First-principles data

Mn3Si (P63/mmc) by DFT-LDA (remark: not the ground state) -> net magnetic moment 0.25 μB per atom
Au₃Cu₇ (No. 12) by DFT (PBEsol) -> density of states within about 0.2 eV of the Fermi level 0.279 states/eV per atom, shear modulus (Hill average) 49.54 GPa, Young's modulus (Hill average) 135.5 GPa, Poisson's ratio (Hill average) 0.368, longitudinal speed of sound in a polycrystal 4.250 km/s, transverse speed of sound in a polycrystal 1.944 km/s
DyMnSb₂ (No. 129) by PET-OMat-S (machine-learned potential) -> formation energy -0.52 eV per atom
LaPtAu₂ (No. 15), +0.8% axial strain in the [100] direction by DFT (PBEsol) -> density of states within about 0.2 eV of the Fermi level 0.435 states/eV per atom, energy relative to the unstrained cell 0.330 meV/atom, uniaxial stress, positive in tension 0.615 GPa
strontium hexafluorotitanate (No. 166) by r2SCAN meta-GGA -> lowest optical phonon at the zone centre (negative if imaginary) -47.15 cm⁻¹
ScAuHg (No. 123) by PET-OMAD-S (machine-learned potential) -> formation energy -0.62 eV per atom
ordered GeS₀.₅Te₀.₅ (No. 160), (0001) biaxial strain, ε = +0.75% by MACE-MPA-0 (machine-learned potential) (remark: without LO-TO splitting) -> highest zone-center phonon frequency 201 cm⁻¹
C₅H₁₂Cl₂N₂Pd (No. 19) by rVV10 (remark: doubtful: the cell isn't fully relaxed) -> hole mass (harmonic mean over directions) 4.646 m_e
Sn5S2SeTe2 (R-3m), at 6 GPa by rSCAN -> calculated band gap 0.00 eV
MgHgSn2Sb4 (I-4) by DFT-LDA -> volume 33.3 Å³ per atom
MgSnS3 (C2/c) by MACE-MPA-0 (machine-learned potential) -> volume 23.4 Å³ per atom
Cd₃Zn₃S₂Se₄ (No. 6), +1.6% biaxial strain parallel to (001), zero out-of-plane strain by DFT (PBEsol) -> hole mass (harmonic mean over directions) 0.243 m_e, energy relative to the unstrained cell 4.438 meV/atom, mean in-plane stress, positive in tension 2.031 GPa
Y₃CoZn₂ (No. 123), P = 3 GPa by optPBE-vdW -> volume 20.7 Å³ per atom
tantalum arsenide (No. 109), +2% axial strain in the [100] direction by optPBE-vdW -> energy relative to the unstrained cell 3.352 meV/atom, uniaxial stress, positive in tension 3.300 GPa
Sc₃IrRhPb (No. 139), I4/mmm ordering, 100% unlike pairs by BEEF-vdW -> calculated band gap 0.00 eV
Pt2Al (Pmma), -3% biaxial strain in the (100) plane by HSE06 hybrid DFT -> calculated band gap 0.00 eV
xenon (No. 194), P = 3 GPa by PET-OMat-S+D3(BJ) (machine-learned potential) -> volume 42.7 Å³ per atom
IrRh2Co2Cu3 (Fmmm) by DFT (PBEsol) -> volume 12.2 Å³ per atom
C₈H₈OSe₂ (No. 2), P = 0.5 GPa by HSE06+D3 -> longest distance from C to its first shell of neighbours 1.505 Å, change in volume -4.074 %
AcFeO₆I (No. 149) by HSE06 hybrid DFT -> largest spin moment on one atom 4.111 μB
KCuC₂ (No. 123) by r2SCAN+D3(BJ) -> volume 21.7 Å³ per atom [measured: KCuC2 (P42/mmc): volume 22.92 Å³/atom (diffraction)]
C₂₄H₁₆S₂ (No. 14), P = 1 GPa by optB88-vdW -> calculated smallest direct gap 1.830 eV
Hf₃Fe (No. 123) by LAK (remark: doubtful: it includes the strain energy of another functional's geometry) -> energy relative to the Cmcm structure -49.65 meV/atom
TiMnPtAl (No. 216) by PBEsol+DMFT -> largest lasting moment of a d shell in the paramagnet 0.144 μB, largest instantaneous moment of a d shell 1.752 μB
Co₂NiAl₅ (No. 166) by DFT (PBEsol) -> volume 13.5 Å³ per atom
LaIrGa2 (Cmcm) by vdW-DF-C09 -> density of states within about 0.2 eV of the Fermi level 0.670 states/eV per atom
PtPd₃Fe₄ (No. 139), ↑↓↑↓ spin stacking of (001) planes by DFT (PBEsol) -> lattice constant a 3.815 Å, lattice constant c 14.52 Å, density 11.60 g/cm³, mean distance to the nearest neighbour 2.632 Å
beta-lead dioxide (No. 136), (110) biaxial strain, ε = +0.5% by HSE06 hybrid DFT -> calculated band gap 0.00 eV [measured: unstrained PbO2 (β, P42/mnm): optical gap 1.7 eV]
Sr₂PdCd (No. 123) by OFR2 -> density of states within about 0.2 eV of the Fermi level 0.583 states/eV per atom
ScTiSnN (No. 164) by SCAN+rVV10 -> volume 15.5 Å³ per atom
fluorite TiO2 (Fm-3m) by DFT (PBEsol) -> formation energy -2.91 eV per atom [measured: TiO2 (P42/mnm): formation enthalpy -943.9 kJ/mol (298 K, CODATA review of thermochemical data)]
Mg₃Au₄Ga (No. 123) by DFT-LDA (remark: doubtful: it includes the strain energy of another functional's geometry) -> formation energy -0.51 eV per atom